DFT results

Compound, Space group, System, Theory, Remark, Result, experiment
tetragonal Lu3Si2N3O4, "I-4m2, No. 119", -, HSE06, -, volume 10.1 Å³/atom, -
wurtzite zinc monoselenide, "P6_3mc, No. 186", uniaxial strain ε = +0.5% along [11-20], PBEsol+U, -, "energy relative to the unstrained cell 0.133 meV/atom; uniaxial stress, positive in tension 0.378 GPa", -
tetragonal BaRu2BP, "I4mm, No. 107", -, SevenNet-l3i5 (machine-learned potential), -, elastic constant C44 20.41 GPa; Poisson's ratio (Hill average) 0.327; longitudinal speed of sound in a polycrystal 4.546 km/s; transverse speed of sound in a polycrystal 2.307 km/s; elastic Debye temperature 287.8 K, -
monoclinic In2Al2N3Sb, "Pm, No. 6", "(100) biaxial strain, ε = -1.5%", PBEsol, without LO-TO splitting, highest zone-center phonon 717 cm-1, -
trigonal NbW3Ru2C3, "P3m1, No. 156", -, PET-MAD-S 1.6 (machine-learned potential), -, elastic constant C44 80.53 GPa; Poisson's ratio (Hill average) 0.364; longitudinal speed of sound in a polycrystal 5.365 km/s; transverse speed of sound in a polycrystal 2.482 km/s; elastic Debye temperature 358.8 K, -
Hf3Se2, I4/mmm, -, HSE06+D3(BJ), -, lowest optical phonon at the zone centre (negative if imaginary) 82.84 cm⁻¹, -
MnSnAl, P42/mmc, -, PBEsol+SOC, -, "density of states within about 0.2 eV of the Fermi level 0.676 states/eV per atom; largest spin moment on one atom 1.648 μB; largest orbital moment on one atom, in size 0.033 μB", -
monoclinic Rb2KInBr4, "P2/m, No. 10", -, r²SCAN, -, volume 38.9 Å³/atom, -
trigonal BaTiP2S8, "P-3, No. 147", "(0001) biaxial strain, ε = +3%", r²SCAN, doubtful, mean electronic relative permittivity 8.671; long-wavelength refractive index (mean over directions) 2.945, -
orthorhombic Al2PSb, "Pmc2_1, No. 26", uniaxial strain ε = +2.4% along [001], PBEsol, -, lowest optical phonon at the zone centre (negative if imaginary) 52.16 cm⁻¹, -
monoclinic TiAl6, "C2/m, No. 12", -, r²SCAN, -, density 3.079 g/cm³; mean distance to the nearest neighbour 2.764 Å; lattice constant a 9.563 Å; lattice constant b 2.838 Å; lattice constant c 8.425 Å; β of the conventional cell 98.22 °, -
NaLi2Ac3Sb3H3, R3, -, PBEsol, -, volume 21.1 Å³/atom, -
Co2PdPtNi8, C2/m, -, r²SCAN, -, volume 11.5 Å³/atom, -
delafossite LaCuO2, "R-3m, No. 166", -, LDA, -, lowest optical phonon at the zone centre (negative if imaginary) 117.6 cm⁻¹, -
tetragonal MnAl2, "P4/mmm, No. 123", -, rev-vdW-DF2, doubtful: the cell isn't fully relaxed, density of states within about 0.4 eV of the Fermi level 0.680 states/eV per atom; spin polarisation near the Fermi level 13.80 %; largest spin moment on one atom 1.200 μB, -
orthorhombic InAlBAs3, "Pmn2_1, No. 31", -, PET-OMAD-S (machine-learned potential), -, bulk modulus 74 GPa, -
Yb4Sb2O, I4/mmm, on the lattice of Eu4Sb2O, PBEsol, 4f levels left out, density of states within about 0.2 eV of the Fermi level 2.814 states/eV per atom, -
trigonal GaInAsSb, "P3m1, No. 156", -, r²SCAN, -, lattice constant a 4.327 Å; lattice constant c 21.26 Å; density 5.509 g/cm³; mean distance to the nearest neighbour 2.603 Å, -
TaNbW2Mo8, P-1, -, PBEsol, -, lowest optical phonon at the zone centre (negative if imaginary) 127.0 cm⁻¹, -
LiSr2AsO, P4/mmm, -, SG4, without LO-TO splitting, highest zone-center phonon 344 cm-1, -
IBrCl2, Cm, -, r2SCAN+D3(BJ), doubtful: this method may have relaxed the cell to another structure than the given one, highest zone-centre vibration of the computed cell 301.4 cm⁻¹, -
orthorhombic WTi3C4, "Amm2, No. 38", -, r2SCAN+SOC, -, density of states within about 0.2 eV of the Fermi level 0.401 states/eV per atom, -
trigonal NbTi2C2N, "P3m1, No. 156", -, PBEsol, -, lowest optical phonon at the zone centre (negative if imaginary) 140.0 cm⁻¹; resistivity from phonons at 300 K (in the basal plane) 25.18 μΩ cm; resistivity from phonons at 300 K (along c) 29.82 μΩ cm; electron-phonon coupling constant λ 0.675; electrons' mean free path at 300 K 3.972 nm, -
rhombohedral CsRbHCl, "R3m, No. 160", "(0001) biaxial strain, ε = +0.8%", PBEsol, -, lowest optical phonon at the zone centre (negative if imaginary) 49.86 cm⁻¹, -
tetragonal Mg2SSe, "P-4m2, No. 115", -, rSCAN, -, theoretical band gap 3.43 eV, -
tetragonal TiAg, "P4/mmm, No. 123", -, rev-vdW-DF2, without LO-TO splitting, highest zone-center phonon 209 cm-1, -
monoclinic KHI2, "C2/c, No. 15", -, r²SCAN, -, formation energy -0.93 eV/atom, -
Al5P2As3, R3m, -, PET-MAD-S 1.6 (machine-learned potential), -, elastic constant C44 37.39 GPa; Poisson's ratio (Hill average) 0.253; Vickers hardness (empirical estimate) 6.427 GPa; longitudinal speed of sound in a polycrystal 6.354 km/s; transverse speed of sound in a polycrystal 3.652 km/s; elastic Debye temperature 431.4 K, -
zincblende magnesium selenide, "F-43m, No. 216", "(001) biaxial strain, ε = -1.6%", vdW-DF-C09, -, theoretical band gap 2.74 eV, "unstrained MgSe (zincblende, F-43m): band gap 4.0 eV"
tetragonal LaRuAsO, "P4/nmm, No. 129", -, OFR2, -, volume 17.8 Å³/atom, -
trigonal SbSBr (antimony sulfide bromide), "P3m1, No. 156", -, LDA, -, theoretical smallest direct gap 1.341 eV, SbSBr (Pnma): band gap 2.2 eV
LaNiAl4Ge2, R-3m, "+2% biaxial strain in the (0001) plane, other dimensions held", r²SCAN, without LO-TO splitting, highest zone-center phonon 329 cm-1, -